Calculated properties

Q: What does SevenNet-l3i5 (machine-learned potential) give for Co<sub>2</sub>IrNi<sub>3</sub>Ga<sub>2</sub> [P-4m2]?
A: The V/N is 12 Å^3/atom.

Task: estimate the GGA-PBEsol result for Rh<sub>5</sub>Co [P4/mmm] (under uniaxial strain of -3% in the [001] direction).
Answer: V/N 13 Å^3/atom

Q: What does r2SCAN+D3(BJ) give for NbPt3S8 [P-3m1] (+2.4% biaxial strain in the (0001) plane)?
A: The V/N is 19 Å^3/atom.

Q: What does GGA-PBEsol give for Mn<sub>3</sub>Fe<sub>3</sub>PdNi [Cmcm] (4.5 GPa)?
A: The V/N is 12 Å^3/atom.

Q: What does r²SCAN give for TaPd<sub>3</sub>Si<sub>5</sub> [Imm2]?
A: The V/N is 17 Å^3/atom.

Q: What does GGA-PBEsol give for KRbSn2O3 [R-3m]?
A: The V/N is 22 Å^3/atom.

Task: estimate the r2SCAN+D3(BJ) result for C<sub>10</sub>H<sub>4</sub>Br<sub>4</sub>N<sub>2</sub> [Cc] (6 GPa).
Answer: V/N 12 Å^3/atom
As measured, C10H4Br4N2 (Cc) at ambient pressure has a volume of 15.21 Å³/atom (110 K, diffraction).

Task: estimate the PET-OMat-S (machine-learned potential) result for Mg<sub>4</sub>BC [P-3m1] (ordering with P-3m1 symmetry, 0% of pairs unlike).
Answer: V/N 15 Å^3/atom

Q: What does GGA-PBEsol give for HfPd<sub>4</sub>Al<sub>3</sub> [R-3m] (under biaxial strain of -2% in the (0001) plane)?
A: The V/N is 15 Å^3/atom.

Q: What does HSE give for Nb<sub>16</sub>CuPt [Cmmm] (under biaxial strain of +2.4% in the (010) plane)?
A: The V/N is 18 Å^3/atom.

Q: What does r²SCAN give for Ga<sub>6</sub>PAs<sub>5</sub> [Cm] (under biaxial strain of -2% in the (010) plane)?
A: The V/N is 22 Å^3/atom.

Task: estimate the DFT-LDA result for ordered Ge<sub>0.5</sub>Sn<sub>0.5</sub>OBr [P4mm].
Answer: V/N 17 Å^3/atom

Q: What does r²SCAN give for CdNi<sub>2</sub> [Pnma]?
A: The V/N is 13 Å^3/atom.

Task: estimate the r2SCAN-L result for Mg<sub>2</sub>Pb<sub>2</sub>ZnSe<sub>5</sub> [Imm2].
Answer: V/N 30 Å^3/atom

Q: What does rVV10 give for C<sub>12</sub>H<sub>8</sub>N<sub>2</sub>Se<sub>4</sub> [P-1]?
A: The V/N is 12 Å^3/atom.

Task: estimate the r2SCAN+SOC result for TaSiGe [P3<sub>1</sub>12] (under uniaxial strain of -0.8% in the [0001] direction).
Answer: V/N 15 Å^3/atom